r2SCAN meta-GGA predicts that the (0001) face of SnMg3 (space group P63/mmc) (7.7 Å film) has a work function Φ of 3.65 eV.
DFT (PBE) gives the (100) face of SnPb4SeTe4 (space group Imm2) (4.6 Å film) a valence band maximum below the vacuum level of 4.53 eV.
DFT (PBE) gives the (110) face of chromium niobate (space group I41md) (9.4 Å film) a largest local magnetic moment (spin contribution) of 2.283 μ_B.
DFT (PBEsol) predicts that the (110) face of AuLa (space group Pm-3m) (21.0 Å film) has a surface energy γ of 0.77 J m⁻².
PBE+D3(BJ) predicts that a neutral missing Si atom in chalcopyrite beryllium silicon nitride (32-atom cell, from the pure elements) (remark: doubtful: it includes the strain energy of another functional's geometry) has a defect formation enthalpy ΔHf of 9.38 eV.
PW91 predicts that the (101) face of Sr-122 (space group I4/mmm) (3.7 Å film) (remark: doubtful) has a calculated band gap Eg of 0.34 eV.
GLLB-SC predicts that BiSb3S3Te3 (space group Cm) has a calculated band gap Eg of 0.65 eV.
r2SCAN meta-GGA gives the (010) surface of TaW6 (space group Fmmm) (4.5 Å film) a calculated band gap Eg of 0.00 eV.
HSE06@PBE gives a 2D slab of Sn2S3Se (space group Cm) (2 layers) (remark: doubtful) a valence band maximum below the vacuum level of 6.62 eV.
DFT (PBE) predicts that W2TiCN2 (space group P-6m2) has a density of electronic states g(E) within roughly 0.2 eV on either side of the Fermi level of 0.249 states/eV per atom.
DFT (PBEsol) gives B substituting for N (next to 2 Ti and 4 Zr) in ZrTiN2 (space group P2/m) (1 in 16) a substitution energy E_sub of 2.67 eV.
In the lab, ThB6 (Pm-3m) shows a work function of 2.92 eV (Richardson plot, thermionic emission). DFT (PBEsol) gives the (311) face of thorium hexaboride (space group Pm-3m) (3.7 Å film) a work function Φ of 4.06 eV.
DFT (PBE) predicts that the (010) face of orthorhombic magnesium silicon nitride (space group Pna21) (16.2 Å film) has an E_vac − E_CBM of 2.47 eV.
PBE+D3(BJ) predicts that SbNbN2Cl2 (space group R3m) (remark: without LO-TO splitting) has a highest-frequency Γ mode without LO–TO splitting of 593 cm^-1.
When VAl3 (I4/mmm) is measured, a = 3.78, c = 8.321 Å (D022). DFT (PBE) predicts that D022 vanadium trialuminide has an a of 3.768 Å and a lattice constant c of 8.312 Å.
r2SCAN meta-GGA gives Bi-site In in BiMg (space group P-6m2) (under +1% of biaxial strain in the (0001) plane, 1 in 18) a density of electronic states g(E) within roughly 0.4 eV on either side of the Fermi level of 0.485 states/eV per atom.
DFT (PBE) predicts that half-Heusler MnCoSb (space group F-43m) has a cell volume per atom of 16.5 A^3/atom.
DFT (PBE) predicts that the (100) face of Al2NiTi (space group I4/mmm) (4.3 Å film) has a surface energy γ of 1.37 J m⁻².
DFT (PBEsol) gives the (111) face of Ag2Ru (space group Fm-3m) (14.4 Å film) (remark: doubtful: it includes the strain energy of another functional's geometry) a surface energy γ of 0.98 J m⁻².
optB88-vdW predicts that the (11-20) face of Al4GaAs4Sb (space group R3m) (8.3 Å film) has a calculated direct gap Eg,dir of 1.403 eV.
r2SCAN+rVV10 gives Ti4CN3 (space group Pm-3m) a K0 of 295 GPa.
r2SCAN meta-GGA gives NbZrBa2O6 (space group P4/mmm) a density of electronic states g(E) within roughly 0.4 eV on either side of the Fermi level of 0.206 states/eV per atom.
DFT (PBE) gives a neutral Sn vacancy (site 1 of 2) in Sn3GeO8 (space group Immm) (24-atom cell) a total spin moment per cell of 3.999 μ_B and a largest local magnetic moment (spin contribution) of 0.375 μ_B.
DFT (PBEsol) gives Hf-site Ti in hafnium trialuminide (space group C2/m) (1 in 8) a density of electronic states g(E) within roughly 0.4 eV on either side of the Fermi level of 0.283 states/eV per atom.
Experimentally, PtZrGe (Pnma) has a volume of 16.91 Å³/atom (295 K, diffraction). PET-OMat-S (machine-learned potential) predicts that PtZrGe (space group F-43m) has a cell volume per atom of 19.9 A^3/atom.
DFT (PBE) predicts that the (100) surface of CaNiZnP2 (space group I-4m2) (7.7 Å film) (remark: doubtful) has a density of electronic states g(E) within roughly 0.2 eV on either side of the Fermi level of 0.494 states/eV per atom.
r2SCAN meta-GGA predicts that ZrHfGe2O8 (space group P2) has an average electron effective mass of 1.45 mₑ.
r2SCAN meta-GGA gives NiCoHfSi2 (space group I-4m2) a density of electronic states g(E) within roughly 0.2 eV on either side of the Fermi level of 0.716 states/eV per atom.
PBEsol+SOC predicts that a slab cut parallel to the (001) plane of rhodium germanide (about 10 Å thick, with Sb for the outermost Ge) has a work function Φ of 4.66 eV.
EAM (force field) gives the (110) face of PdPt (space group I41/amd) (9.8 Å film) a surface energy γ of 2.20 J m⁻².
PET-MAD-S 1.6 (machine-learned potential) predicts that Br substituting for S (3-fold site) in Mo6SnS8 (space group R-3) (1 in 16) has a substitution energy E_sub of 0.22 eV.
DFT (PBEsol) gives SnInAg (space group Amm2) a cell volume per atom of 22.4 A^3/atom.